Calculated properties

crystal, space group, case, functional, remark, result, experiment
Li2InYSe4, "P2/m, no. 10", -, DFT (r2SCAN), -, volume 22.5 Å³ per atom, -
PtPd2Cu, "Cmmm, no. 65", -, HISS, -, lowest optical phonon at the zone centre (negative if imaginary) 86.61 cm⁻¹, -
PtPdCuSn, I-4m2, -, DFT (PBEsol), -, lowest optical phonon at the zone centre (negative if imaginary) 80.84 cm⁻¹; resistivity from phonons at 300 K (in the basal plane) 10.01 μΩ cm; resistivity from phonons at 300 K (along c) 5.054 μΩ cm; electron-phonon coupling constant λ 0.293; electrons' mean free path at 300 K 16.24 nm, -
Ca3Ta2O8, "C2/m, no. 12", in the Ca3V2O8 lattice, HISS+SOC, -, computed band gap 6.63 eV, -
TiAlSb, "P4/nmm, no. 129", in the TiGaSb lattice, DFT (LDA), -, density of states within about 0.2 eV of the Fermi level 0.785 states/eV per atom, -
Zn6SeSTe4, "I222, no. 23", -, DFT (PBEsol), without LO-TO splitting, highest zone-center phonon frequency 273 cm⁻¹, -
BaIrGe2, R-3m, -, DFT (PBEsol), -, density 8.815 g/cm³; mean distance to the nearest neighbour 2.718 Å; lattice constant a 4.197 Å; lattice constant c 17.59 Å; mean distance from the Ba site to its 6 nearest neighbours 3.254 Å, -
Ga2Al3P5, I-4m2, at 3 GPa, OFR2, -, volume 19.6 Å³ per atom, -
SnGe8Si3, "Pmm2, no. 25", -, HSEsol, -, volume 22.5 Å³ per atom, -
C54 TiSi2, Fddd, -1.6% biaxial strain in the (100) plane, DFT (r2SCAN), -, electron-phonon coupling constant λ 0.277; electrons' mean free path at 300 K 13.71 nm, -
GaAl3As3Sb, "Cm, no. 8", -, r2SCAN+rVV10, -, mean electron effective mass 0.29 electron masses, -
W2N, Pnnm, on the lattice of Nb2N, DFT (PBEsol), -, resistivity at 300 K 51.9 μΩ cm, "unstrained W2N (β, Fm-3m): resistivity = 71 μΩ cm (298 K)"
Ba2SrO3, "Immm, no. 71", -, r2SCAN+D4, doubtful, hole mass (harmonic mean over directions) 0.966 m_e, -
Sr6S5Se, C2/m, -, DFT (PBEsol), doubtful, mean electron effective mass 0.40 electron masses, -
WIr2Ni, "P4/mmm, no. 123", -, hybrid DFT (HSE06), without LO-TO splitting, highest zone-center phonon frequency 210 cm⁻¹, -
Cd4LaY, F-43m, -, hybrid DFT (HSE06), -, lowest optical phonon at the zone centre (negative if imaginary) 60.56 cm⁻¹, -
MgHgZn2Te4, I-4, -, DFT (r2SCAN), -, computed smallest direct gap 1.308 eV, -
Ti4PdInC2, "P-6m2, no. 187", in the Ti4CuInC2 lattice, DFT (r2SCAN), -, density of states within about 0.2 eV of the Fermi level 0.683 states/eV per atom, -
GaAl3P2Bi2, "R3m, no. 160", ε_biax = -0.75% in the (0001) plane, MACE-MPA-0 (machine-learned potential), without LO-TO splitting, highest zone-center phonon frequency 414 cm⁻¹, -
Sc2RuPd, P4/mmm, on the lattice of Sc2RuNi, hybrid DFT (HSE06), "doubtful: differences from other cells or methods may come from unequal k-meshes, smearings or other settings; without LO-TO splitting", highest zone-center phonon frequency 360 cm⁻¹, -
Sc2PN, P4/mmm, -, rVV10, -, density of states within about 0.2 eV of the Fermi level 0.076 states/eV per atom, -
β-Ga2O3, C2/m, -, LAK, -, computed smallest direct gap 3.348 eV, "smallest direct gap = 4.9 eV (β, ARPES)"
Al3Zr, P4/mmm, on the lattice of Mg3Zr, DFT (PBEsol), -, density of states within about 0.2 eV of the Fermi level 0.802 states/eV per atom; mean Fermi velocity 4.186 10⁵ m/s, -
AlSb, P42/mnm, on the lattice of GaSb, hybrid DFT (HSE06), without LO-TO splitting, highest zone-center phonon frequency 340 cm⁻¹, unstrained AlSb (F-43m): highest zone-centre phonon = 319 cm⁻¹ (infrared reststrahlen reflectivity)
Hf3PbO8, "I-42m, no. 121", -, DFT (r2SCAN), -, density 10.43 g/cm³; mean distance to the nearest neighbour 2.073 Å; lattice constant a 5.115 Å; lattice constant c 10.60 Å; mean distance from Hf to its 4 nearest neighbours 2.075 Å, -
TiReSeTe3, P3m1, -, rVV10, -, formation energy -0.20 eV per atom, -
Mg4SnGeO8, "P3m1, no. 156", -, r2SCAN+D3(BJ)-ATM, -, static dielectric constant 10.1, -
MoPt, "P4/mmm, no. 123", -, DFT (PBEsol), without LO-TO splitting, highest zone-center phonon frequency 190 cm⁻¹, -
YHBrI, "P63mc, no. 186", -, r2SCAN+D3(BJ), without LO-TO splitting, highest zone-center phonon frequency 1011 cm⁻¹, -
MoCu2, "P4/mmm, no. 123", -, DFT (PBEsol), -, "resistivity times mean free path, ρλ (along c) 5.777 10⁻¹⁶ Ω m²", -
L12 TaRh3, "Pm-3m, no. 221", -, WC, -, density of states within about 0.2 eV of the Fermi level 0.530 states/eV per atom; mean Fermi velocity 5.324 10⁵ m/s, -
Ti6PdPt, "Pm-3, no. 200", -, HISS, without LO-TO splitting, highest zone-center phonon frequency 301 cm⁻¹, -